{"compound": "In3PAsSb", "space_group": "P3m1", "method": "PET-OMat-S (machine-learned potential)", "compression modulus [GPa]": 45}
{"compound": "Zr4FeNiAs2", "space_group": "Pm", "method": "MACE-MPA-0 (machine-learned potential)", "compression modulus [GPa]": 130}
{"compound": "LaPtAs", "space_group": "I41md", "method": "BEEF-vdW", "compression modulus [GPa]": 99}
{"compound": "Co3P2O8", "space_group": "P-1", "method": "MACE-MPA-0 (machine-learned potential)", "compression modulus [GPa]": 70, "expt.": "Co3P2O8 (farringtonite-type monoclinic, P21/c): bulk modulus = 75 GPa (300 K, high-pressure powder XRD)"}
{"compound": "CaIn2O4", "space_group": "Fd-3m", "method": "BEEF-vdW", "compression modulus [GPa]": 116}
{"compound": "CsAsCl6", "space_group": "F-43m", "method": "DFT (r2SCAN)", "compression modulus [GPa]": 6}
{"compound": "HgCdSTe", "space_group": "R3m", "method": "Stillinger-Weber (force field)", "compression modulus [GPa]": 51}
{"compound": "La2PtNi3", "space_group": "R-3m", "method": "hybrid DFT (HSE06)", "compression modulus [GPa]": 117}
{"compound": "zinc-blende ZnPo", "method": "DFT-PBEsol", "compression modulus [GPa]": 43}
{"compound": "YRu2NiGa4", "space_group": "R-3m", "method": "DFT-PBEsol", "compression modulus [GPa]": 131}
{"compound": "Be2CuInTe4", "space_group": "I-42m", "method": "DFT-PBEsol", "compression modulus [GPa]": 55}
{"compound": "Y5Lu3Sb8", "space_group": "R-3m", "method": "MACE-MPA-0 (machine-learned potential)", "compression modulus [GPa]": 59}
{"compound": "YIrInGa4", "space_group": "P4/mmm", "method": "SevenNet-l3i5 (machine-learned potential)", "compression modulus [GPa]": 95}
{"compound": "Hf2VMoN2", "space_group": "Amm2", "method": "PET-OMat-S (machine-learned potential)", "compression modulus [GPa]": 215}
{"compound": "LaYCu2O4", "space_group": "P-3m1", "method": "hybrid DFT (HSE06)", "compression modulus [GPa]": 116}
{"compound": "Cd2SnSSe2", "space_group": "P-3m1", "method": "PET-MAD-S 1.6 (machine-learned potential)", "compression modulus [GPa]": 63}